BiBa3As4 (Immm), uniaxial strain ε = +2.25% along [001]; GGA-PBEsol; elastic strain energy: 2.142 meV/atom; tension-positive uniaxial stress: 0.987 GPa
Mo13Nb3 (Amm2), under 10 GPa; PET-OMAD-S (machine-learned potential); average volume per atom: 15.1 Å^3/atom
K2NiF4-type Ca2GeO4 (I4/mmm), uniaxial strain ε = +1.5% along [110]; mBEEF; average volume per atom: 11.9 Å^3/atom [lab value: unstrained Ca2GeO4 (Pnma): volume 14.46 Å³/atom (295 K, diffraction)]
LiH4PCO3 (P2_1/c), uniaxial strain ε = +2.4% along [010]; r2SCAN+D3(BJ); elastic strain energy: 0.516 meV/atom; tension-positive uniaxial stress: 0.898 GPa
V2Pb3SrO8 (Amm2), lattice fixed to that of Ba3SrV2O8; r²SCAN; average nearest-neighbor distance ⟨d_NN⟩: 2.138 Å; average nearest-neighbor distance at the 9-coordinate Pb site: 2.753 Å
GaPdCa (P2_1/c); r²SCAN; formation enthalpy: -0.78 eV per atom
Hg2SO4 (P2/c), -2.4% uniaxial strain along [010]; HSE06@PBE; calculated direct band gap: 4.067 eV
As2O3 (P6_3mc), under 12 GPa; CHGNet 0.3.0 (machine-learned potential); average volume per atom: 10.8 Å^3/atom [lab value: As2O3 (P21/c) at ambient pressure: volume 15.30 Å³/atom (diffraction)]
TaIrCo4 (F-43m); MACE-MPA-0 (machine-learned potential); average volume per atom: 12.5 Å^3/atom
cubic PbCsCl3, ε_biax = -3% in the (001) plane; MACE-MPA-0 (machine-learned potential); elastic strain energy: 12.44 meV/atom; mean in-plane stress σ_∥ (positive = tensile): -1.884 GPa
MgNa2SnTe4 (I-4); HSE (remark: doubtful: it relaxed to a cell whose proportions differ from the given one's by over 8%); elastic-constant Debye temperature T_D: 125.5 K
hexagonal SnMn3 (P6_3/mmc), under 2 GPa; DFT-LDA; magnetic moment per atom: 2.28 μB per atom
Sn2Ge3Se2Te3 (Imm2), uniaxial strain ε = +1.5% along [001]; GGA-PBEsol; elastic strain energy: 0.740 meV/atom; tension-positive uniaxial stress: 0.593 GPa
Ni2PtCo3W2 (Pmm2), uniaxial strain ε = -1.5% along [001]; HSE; average volume per atom: 11.9 Å^3/atom
HgCdMgSe3 (C222_1), lattice fixed to that of MgCdHgS3; r²SCAN; Hill-averaged shear modulus G_H: 14.37 GPa; VRH-averaged elastic modulus E: 39.81 GPa; Poisson's ratio (Voigt–Reuss–Hill average): 0.385; longitudinal sound velocity v_l (polycrystalline): 3.451 km/s; transverse sound velocity v_t of the polycrystalline aggregate: 1.493 km/s
Bi2Se3 (C2/m), under 2 GPa; rev-vdW-DF2; calculated VBM–CBM gap: 0.00 eV [lab value: Bi2Se3 (trigonal layered, R-3m) at ambient pressure: band gap 0.2 eV (optical measurement)]
ordered Ge1.5Si1.5N4 (C2); TASK; calculated VBM–CBM gap: 4.39 eV
MoCs2I3Br3 (P-3m1); GGA-PBEsol; average volume per atom: 36.8 Å^3/atom
L11 PtCu (R-3m); DFT-LDA; density of electronic states g(E) within roughly 0.2 eV on either side of the Fermi level: 0.410 states/eV per atom; mean Fermi speed: 7.580 10⁵ m/s
Rh2SrO6 (P-31m); r²SCAN; magnetic moment per atom: 0.44 μB per atom
TlHF2 (R-3m); DFT-LDA (remark: doubtful); m_h* (harmonic average over directions): 2.754 mₑ
NiCu2Ir (I4/mmm), ε_biax = -2.4% in the (100) plane; r²SCAN; magnetic moment per atom: 0.32 μB per atom
Pt3Mn5 (P4/mmm); r²SCAN (remark: doubtful: it includes the strain energy of another functional's geometry); formation enthalpy: -0.37 eV per atom
Sr2Cr2O5 (Pmmm), no spin; GGA-PBEsol; average volume per atom: 11.8 Å^3/atom